DFT results

Within PBEsol, Ti₂PSb [#194] (-1% uniaxial strain along [11-20]) is found to have a computed band gap Eg of 0.00 eV.

Within MACE-MPA-0 (machine-learned potential), anticotunnite Mg₂Si (at 8 GPa) is found to have a volume per atom of 17.5 A^3/atom. Experiment gives Mg2Si (Fm-3m) at ambient pressure a volume of 21.34 Å³/atom (diffraction).

Within PBEsol, Lu2NO [Imma] is found to have a formation energy from the elements of -2.45 eV atom⁻¹.

Within r2SCAN, SrLa₂SnO₆ [#146] is found to have an effective mass of electrons of 0.56 m_0.

Hf₃ZrAs₄O₂ [#38] was studied in HSE06, where its electronic density of states near the Fermi level (within about 0.2 eV) equals 0.092 states/eV per atom.

Ti₆NO [#148] was studied in PBEsol, where its electronic density of states near the Fermi level (within about 0.2 eV) equals 0.608 states/eV per atom, its VRH shear modulus G equals 81.99 GPa, its Young's modulus E in the Hill approximation equals 211.1 GPa, its elastic stiffness c11 equals 271.7 GPa, its elastic stiffness c12 equals 110.1 GPa and its elastic stiffness c13 equals 111.8 GPa.

Within HSE06+D3, Hf2Te3OCl4 [Cm] is found to have a computed lowest direct band-gap energy E_dir of 1.983 eV.

Pd₂Pb [#194] (-2% biaxial strain in the (0001) plane) was studied in EAM (force field), where its elastic strain energy equals 10.43 meV atom⁻¹ and its average in-plane stress (tensile positive) equals -4.477 GPa.

TaNbVWTe₈ [#8] (+1.5% biaxial strain in the (100) plane) was studied in HSE06, where its computed band gap Eg equals 0.00 eV.

Within LDA, Nb₃VTe₈ [#187] (remark: doubtful) is found to have a volume per atom of 24.4 A^3/atom.

Mg₆MnAs₂ [#189] (-1.5% uniaxial strain along [0001]) was studied in PBEsol+SOC, where its net spin moment equals 0.40 Bohr magnetons per atom.

LiCd₂AlTe₄ [#121] was studied in PBEsol (remark: without LO-TO splitting), where its top zone-centre optical mode equals 314 cm-1.